Calculated properties

Experimentally, BN (F-43m) has a shear modulus of 410 GPa (zincblende, ceramic, resonance ultrasound spectroscopy with micromechanics correction), a Young's modulus of 890 GPa (cubic, polycrystal, sintered single-phase compact), a C11 of 820 GPa, a C12 of 190 GPa, a C44 of 480 GPa (cubic) and a Poisson's ratio of 0.121 (cubic, 298 K, isotropic aggregate average from single-crystal elastic constants). We ran LDA on cubic BN and found that its G_VRH is 405.3 GPa, its Young's modulus (Voigt–Reuss–Hill average) is 905.4 GPa, its second-order elastic constant C11 is 820.5 GPa, its second-order elastic constant C12 is 180.7 GPa, its second-order elastic constant C44 is 474.7 GPa and its Poisson's ratio (Voigt–Reuss–Hill average) is 0.117.

When CsRbKCrF6 in F-43m is calculated with PBEsol, the G_VRH is 17.60 GPa, the Young's modulus (Voigt–Reuss–Hill average) is 46.15 GPa, the highest Γ-point phonon frequency of the simulation cell is 533.2 cm^-1, the maximum atom-resolved spin moment is 2.791 μB, the Poisson's ratio (Voigt–Reuss–Hill average) is 0.311 and the polycrystalline longitudinal sound velocity is 3.988 km s⁻¹.

We ran SevenNet-l3i5 (machine-learned potential) on Sc6MgCdC2 in Fm-3m and found that its G_VRH is 44.31 GPa, its Young's modulus (Voigt–Reuss–Hill average) is 114.4 GPa, its highest Γ-point phonon frequency of the simulation cell is 525.2 cm^-1 and its ΔE_mix vs. Pm-3m Sc3CdC and Pm-3m Sc3MgC is -4.855 meV/atom.

When SnHfZn2O6 in R3, no. 146 is calculated with PBEsol, the G_VRH is 78.82 GPa, the Young's modulus (Voigt–Reuss–Hill average) is 207.0 GPa, the second-order elastic constant C11 is 313.7 GPa, the second-order elastic constant C12 is 148.3 GPa, the second-order elastic constant C13 is 125.3 GPa and the second-order elastic constant C33 is 252.8 GPa.

When YScN2 in C2/m is calculated with PBE, the G_VRH is 130.1 GPa and the Young's modulus (Voigt–Reuss–Hill average) is 311.6 GPa.

When Pt4NiLa in Cmmm, no. 65 is calculated with SevenNet-l3i5 (machine-learned potential), the G_VRH is 55.16 GPa, the Young's modulus (Voigt–Reuss–Hill average) is 148.7 GPa, the highest Γ-point phonon frequency of the simulation cell is 248.7 cm^-1, the ΔE_mix vs. P6/mmm LaNi5 and P6/mmm LaPt5 is -30.20 meV/atom, the Poisson's ratio (Voigt–Reuss–Hill average) is 0.348 and the polycrystalline longitudinal sound velocity is 3.984 km s⁻¹.

When In3AlO6 in Cm, no. 8 is calculated with SevenNet-l3i5 (machine-learned potential), the G_VRH is 29.36 GPa, the Young's modulus (Voigt–Reuss–Hill average) is 81.46 GPa, the highest Γ-point phonon frequency of the simulation cell is 672.6 cm^-1, the ΔE_mix vs. C2/m In2O3 and C2/m Al2O3 is 83.11 meV/atom, the Poisson's ratio (Voigt–Reuss–Hill average) is 0.387 and the polycrystalline longitudinal sound velocity is 5.125 km s⁻¹.

When Ni3PtGe2Si2 in Pm is calculated with PET-OMat-S (machine-learned potential), the G_VRH is 55.27 GPa, the Young's modulus (Voigt–Reuss–Hill average) is 147.2 GPa, the highest Γ-point phonon frequency of the simulation cell is 392.4 cm^-1 and the ΔE_mix vs. P21/m Ni2GeSi and P21/m Pt2GeSi is 3.404 meV/atom.

We ran PET-MAD-S 1.6+D3(BJ) (machine-learned potential) on Al2CS in R3m, no. 160 and found that its G_VRH is 68.14 GPa, its Young's modulus (Voigt–Reuss–Hill average) is 167.0 GPa, its second-order elastic constant C11 is 231.3 GPa, its second-order elastic constant C12 is 57.08 GPa, its second-order elastic constant C13 is 33.73 GPa and its second-order elastic constant C33 is 204.5 GPa.

When Cd3HgSTe2Se in Cm is calculated with Stillinger-Weber (force field), the G_VRH is 22.82 GPa, the Young's modulus (Voigt–Reuss–Hill average) is 59.14 GPa, the highest Γ-point phonon frequency of the simulation cell is 335.7 cm^-1, the ΔE_mix vs. R3m Cd3HgSTe3 and R3m Cd3HgSSe3 is 8.046 meV/atom, the Poisson's ratio (Voigt–Reuss–Hill average) is 0.296 and the polycrystalline longitudinal sound velocity is 3.542 km s⁻¹.

We ran GFN1-xTB (tight binding) on Sn2Si3Ge5 in Imm2, no. 44 and found that its G_VRH is 31.95 GPa, its Young's modulus (Voigt–Reuss–Hill average) is 83.34 GPa, its Poisson's ratio (Voigt–Reuss–Hill average) is 0.304 and its theoretical Vickers hardness (Hv, empirical model) is 4.825 GPa.

When GaAl3Sb4 in P-43m, no. 215 is calculated with r2SCAN, the G_VRH is 33.17 GPa, the Young's modulus (Voigt–Reuss–Hill average) is 83.00 GPa, the ΔE_mix vs. F-43m GaSb and F-43m AlSb is 2.843 meV/atom, the Poisson's ratio (Voigt–Reuss–Hill average) is 0.251, the theoretical Vickers hardness (Hv, empirical model) is 5.008 GPa and the polycrystalline longitudinal sound velocity is 4.697 km s⁻¹.

When Nb2LuYO8 in P1, no. 1 is calculated with MACE-MPA-0 (machine-learned potential), the G_VRH is 71.75 GPa, the Young's modulus (Voigt–Reuss–Hill average) is 186.7 GPa, the highest Γ-point phonon frequency of the simulation cell is 729.0 cm^-1, the ΔE_mix vs. P21 YNbO4 and P21 LuNbO4 is 2.327 meV/atom, the Poisson's ratio (Voigt–Reuss–Hill average) is 0.301 and the polycrystalline longitudinal sound velocity is 6.216 km s⁻¹.

When Co3Ir6Ag2Cu in Pm is calculated with SevenNet-l3i5 (machine-learned potential), the G_VRH is 64.58 GPa, the Young's modulus (Voigt–Reuss–Hill average) is 176.8 GPa and the highest Γ-point phonon frequency of the simulation cell is 293.6 cm^-1.

When AlInO3 in R3m, no. 160 is calculated with PBE, the G_VRH is 85.75 GPa, the Young's modulus (Voigt–Reuss–Hill average) is 222.3 GPa, the second-order elastic constant C11 is 285.2 GPa, the second-order elastic constant C12 is 141.3 GPa, the second-order elastic constant C13 is 120.8 GPa and the second-order elastic constant C33 is 301.4 GPa.

When AlNi2Sb in Pmm2, no. 25 is calculated with PET-OMat-S (machine-learned potential), the G_VRH is 30.50 GPa, the Young's modulus (Voigt–Reuss–Hill average) is 84.25 GPa, the Poisson's ratio (Voigt–Reuss–Hill average) is 0.381, the polycrystalline longitudinal sound velocity is 4.625 km s⁻¹, the aggregate shear-wave velocity VS is 2.026 km s⁻¹ and the θD from elastic constants is 277.0 K.